- Ba2RuSnO6 (P4/mmm): SevenNet-l3i5 (machine-learned potential) atomic volume 14.1 Å³ per atom
- TiZrMgO5 (Amm2): GGA-PBEsol hole effective mass mh* harmonically averaged over directions 3.122 mₑ
- MoRu2Al (Fm-3m): PET-OMat-S (machine-learned potential) isotropic shear modulus μ (Hill approximation) 72.72 GPa, VRH Young's modulus 197.9 GPa, C11 298.2 GPa, C12 206.8 GPa, C44 99.29 GPa, polycrystalline Poisson's ratio ν (Hill average) 0.361
- Zr4CN3 (Pm-3m): GGA-PBE atomic volume 12.3 Å³ per atom
- wurtzite magnesium oxide (P6_3mc), (11-20) plane strained biaxially by +1.5%: MACE-MPA-0 (machine-learned potential) (remark: without LO-TO splitting) highest optical phonon frequency at Γ 505 cm⁻¹ [experimental value: unstrained MgO (rocksalt, Fm-3m): highest zone-centre phonon = 401 cm⁻¹ (powder, IR absorption)]
- α-zirconium monosilicide (Pnma): GGA-PBEsol atomic volume 17.3 Å³ per atom [experimental value: volume = 17.41 Å³/atom (diffraction)]
- Al2NP (P3m1): GGA-PBEsol lowest zone-center optical phonon frequency (negative if imaginary) 144.9 cm⁻¹
- YInGa4Al2N8 (Pm), +2.4% uniaxial strain along [100], other dimensions held: LDA CBM effective mass 0.19 mₑ
- Cr4InAuSe8 (F-43m): MACE-MPA-0 (machine-learned potential) (remark: without LO-TO splitting) highest optical phonon frequency at Γ 256 cm⁻¹
- Ag3Sb3Bi2 (Pm), at 1.5 GPa: GGA-PBEsol theoretical bandgap energy 0.00 eV
- PdAgKBr4 (Pmmm): GGA-PBE atomic volume 31.4 Å³ per atom
- KScHf2O6 (Amm2): MACE-MPA-0 (machine-learned potential) lowest zone-center optical phonon frequency (negative if imaginary) 82.14 cm⁻¹